Computed values

Co4 Ni1 (space group Immm) | EAM (force field) | volume: 11.6 Å³ per atom
F6 Ni1 Pt1 (space group P312) | PET-OMat-S (machine-learned potential) | volume: 12.2 Å³ per atom [experiment: F6 Ni1 Pt1 (R-3): volume = 12.00 Å³/atom (diffraction)]
rhombohedral BaBiO₃ | SCAN+rVV10 | volume: 16.5 Å³ per atom [experiment: volume = 16.58 Å³/atom (diffraction)]
Al4 Co2 Rh1 Ru1 (space group I4/mmm), ε_biax = +0.75% in the (001) plane | DFT (r2SCAN) | volume: 12.4 Å³ per atom
Al2 C2 Cr1 Nb3 (space group P3m1) | BEEF-vdW | volume: 13.8 Å³ per atom
C4 Hf1 Nb1 Si2 (space group P3m1) | DFT-PBEsol | volume: 12.5 Å³ per atom
Pt2 S2 Se4 Zr1 (space group P3m1) | vdW-DF2 | volume: 24.9 Å³ per atom
Ga3 Nb4 (space group P6/mmm), uniaxial strain ∥ [11̄00]: +1% | DFT (r2SCAN) | volume: 16.5 Å³ per atom
Ag1 Au1 Ni2 Se8 (space group C2/m) | DFT (r2SCAN) | volume: 21.2 Å³ per atom
Hf2 La1 Mg3 (space group P4/mmm) | DFT-PBEsol | volume: 23.2 Å³ per atom
Ag2 Cu1 Sn1 (space group P3m1) | DFT (r2SCAN) | volume: 18.1 Å³ per atom
O3 Pb1 Sn1 (space group I4/m), under an applied pressure of 5 GPa | DFT (r2SCAN) | volume: 15.3 Å³ per atom [experiment: O3 Pb1 Sn1 (Fd-3m) at ambient pressure: volume = 15.39 Å³/atom (diffraction)]
Pt4 Sn1 Te10 (space group C2/m), under an applied pressure of 3 GPa | rev-vdW-DF2 | volume: 25.1 Å³ per atom
In2AgP (space group Cmcm) | MS-PBEl | volume: 22.5 Å³ per atom
BaCrO4 (space group I41/a), -1.5% uniaxial strain along [100] | PET-MAD-S 1.6 (machine-learned potential) | volume: 15.5 Å³ per atom [experiment: unstrained BaCrO4 (Pnma): volume = 15.38 Å³/atom (diffraction)]
Au2 Cu2 In3 Sn1 (space group Pmm2) | DFT-PBEsol | volume: 19.0 Å³ per atom
Ag7 Cu1 (space group I4/mmm) | GFN1-xTB (tight binding) | volume: 18.3 Å³ per atom
Ti4AlN3 (space group P63/mmc), -1.2% biaxial strain in the (0001) plane | MACE-MPA-0 (machine-learned potential) | volume: 11.1 Å³ per atom [experiment: unstrained Ti4AlN3 (P63/mmc): volume = 11.33 Å³/atom (diffraction)]
Mo1 S2 Se4 W2 (space group P3m1) | r2SCAN+D3(BJ) | volume: 20.2 Å³ per atom
AgAlTe2 (space group Amm2) | DFT (r2SCAN) | volume: 31.2 Å³ per atom [experiment: AgAlTe2 (I-42d): volume = 29.31 Å³/atom (diffraction)]
Cu7 Rh1 (space group Fm3̄m), ε_biax = -2% in the (001) plane | hybrid DFT (HSE06) | volume: 12.1 Å³ per atom
Co3 Ge2 Ni3 Si4 (space group Pm) | DFT-PBEsol | volume: 11.7 Å³ per atom
Ag1 Cl6 Cu1 (space group P312) | DFT (r2SCAN) | volume: 21.3 Å³ per atom
2H delafossite AgAlO₂, ε_biax = -1.2% in the (112̄0) plane | TPSS | volume: 11.0 Å³ per atom [experiment: unstrained AgAlO2 (P63/mmc): volume = 11.09 Å³/atom (diffraction)]
Hf3 Se1 Te2 (space group R32) | optPBE-vdW | volume: 22.6 Å³ per atom
pyrite-type ZnO₂, uniaxial strain ∥ [111]: -1.5% | DFT (r2SCAN) | volume: 9.6 Å³ per atom
NbCo2 (space group C2/m) | DFT (r2SCAN) (remark: doubtful: it relaxed to a cell whose proportions differ from the given one's by over 8%) | volume: 13.0 Å³ per atom [experiment: NbCo2 (Fd-3m): volume = 12.95 Å³/atom (diffraction)]
Ge2 Hf1 Ni2 Si2 Zr3 (space group Cm), under an applied pressure of 10 GPa | DFT-PBEsol | volume: 15.1 Å³ per atom
Co2 Ge4 Ni2 Ti3 Zr1 (space group Pm) | SevenNet-l3i5 (machine-learned potential) | volume: 14.4 Å³ per atom
Cu1 Ge4 Lu2 Rh1 (space group Amm2) | MACE-MPA-0 (machine-learned potential) | volume: 18.4 Å³ per atom
Si6 V1 W2 (space group Immm), under an applied pressure of 4 GPa | DFT (r2SCAN) | volume: 12.9 Å³ per atom
C2 Ge1 Si4 (space group R3m), ε_biax = +1.5% in the (0001) plane | hybrid DFT (HSE06) | volume: 14.6 Å³ per atom